* rhombohedral lead cadmium selenide (Pb3Cd2Se5) in R-3m, rhombohedral, uniaxially strained by +2% along [11-20]: HSE06 atomic volume 26.8 Å3/atom
* cubic cesium vanadium iodide (CsVI6) in F-43m, cubic: LDA atomic volume 37.4 Å3/atom
* cubic intermetallic TiBi in P213, cubic: HSE06 atomic volume 21.1 Å3/atom
* tetragonal ScN (scandium(III) nitride) in P42/mnm, tetragonal: r2SCAN atomic volume 14.9 Å3/atom [measured: ScN (Fm-3m): volume = 10.94 Å³/atom (diffraction)]
* orthorhombic intermetallic Mg2PtPd3 in Cmmm, orthorhombic: HSE06 atomic volume 15.5 Å3/atom
* trigonal intermetallic Pt2Ni3Pb4 in P3m1, trigonal: r²SCAN+rVV10 atomic volume 18.7 Å3/atom
* InGaTe3 in R3m: r²SCAN+D3(BJ) atomic volume 28.5 Å3/atom
* monoclinic C34H28N4 in C2/m, monoclinic, under 6 GPa: MACE-MPA-0+D3(BJ) (machine-learned potential) atomic volume 8.1 Å3/atom [measured: C34H28N4 (C2/m) at ambient pressure: volume = 10.25 Å³/atom (296 K, diffraction)]
* cubic intermetallic MgZrPdHg in F-43m, cubic: M06-SX atomic volume 19.1 Å3/atom
* monoclinic Sn4Ge4SeSTe6 in Pm, monoclinic, ε_biax = +2% in the (001) plane: HSE06 atomic volume 28.3 Å3/atom
* rhombohedral W2S3Se in R3m, rhombohedral, 20% unlike-species pairs, R3m ordering: r²SCAN+D3(BJ) atomic volume 18.6 Å3/atom
* tetragonal hafnium telluride (Hf5Te4) in I4/m, tetragonal: PBEsol atomic volume 23.3 Å3/atom
* cubic CdPo (cadmium polonide) in F-43m, cubic: r²SCAN+SOC atomic volume 39.0 Å3/atom [measured: volume = 37.01 Å³/atom (diffraction)]
* cubic antiperovskite Ca3GeO: HSE06 atomic volume 21.1 Å3/atom [measured: volume = 21.14 Å³/atom (diffraction)]
* rhombohedral intermetallic V2Mn3CoGa2 in R3m, rhombohedral: PBEsol atomic volume 11.6 Å3/atom
* orthorhombic thallium niobium fluoride (TlNbF8) in Amm2, orthorhombic: PBEsol atomic volume 13.7 Å3/atom
* 1T-palladium diselenide in P-3m1, trigonal, uniaxially strained by -1% along [1-100]: HSE06 atomic volume 20.3 Å3/atom [measured: unstrained PdSe2 (Pbca): volume = 21.20 Å³/atom (diffraction)]
* monoclinic cesium mercury telluride (Cs2Hg2Te3) in C2/m, monoclinic: r2SCAN atomic volume 43.3 Å3/atom
* Co6Al5Si in Cmmm: PBEsol atomic volume 11.1 Å3/atom
* monoclinic strontium platinum antimonide (SrPt4Sb6) in C2/c, monoclinic: MACE-MPA-0 (machine-learned potential) atomic volume 25.1 Å3/atom
* tetragonal HfTiZr2Ta4Ge4 in P4mm, tetragonal: PET-MAD-S 1.6 (machine-learned potential) atomic volume 18.2 Å3/atom
* rhombohedral intermetallic TaNbMo12 in R-3, rhombohedral: SevenNet-l3i5 (machine-learned potential) atomic volume 16.2 Å3/atom
* Lu2Co3NiSi4 in C222: PET-OMat-S (machine-learned potential) atomic volume 14.3 Å3/atom
* orthorhombic intermetallic NiCu3Ru5 in Imm2, orthorhombic, ε_biax = +1% in the (001) plane: PBEsol atomic volume 12.6 Å3/atom
* orthorhombic cobalt lithium cadmium silicide (Co6Li2CdSi3) in Cmmm, orthorhombic: PET-OMat-S (machine-learned potential) atomic volume 11.7 Å3/atom
* Sc2TiSbO6 in R3: PBEsol atomic volume 12.1 Å3/atom
* C6H9NO4S in P21/c: rVV10 atomic volume 9.6 Å3/atom [measured: volume = 9.61 Å³/atom (163 K, diffraction)]
* hexagonal barium strontium iodide (Ba2SrI6) in P-62m, hexagonal, uniaxially strained by -1.6% along [11-20]: vdW-DF-cx atomic volume 38.9 Å3/atom
* PdNiSi2 in P21/m, at 6 GPa: vdW-DF2 atomic volume 14.3 Å3/atom
* tetragonal iron rhodium silicide (Fe3Rh4Si) in I4/mmm, tetragonal: HSE06 atomic volume 13.1 Å3/atom
* Ag in Im-3m, at 2.5 GPa: rSCAN atomic volume 17.0 Å3/atom [measured: Ag (Fm-3m) at ambient pressure: volume = 17.06 Å³/atom (diffraction)]
* trigonal zirconium vanadium selenide (ZrV4Se10) in P-3m1, trigonal: rVV10 atomic volume 21.9 Å3/atom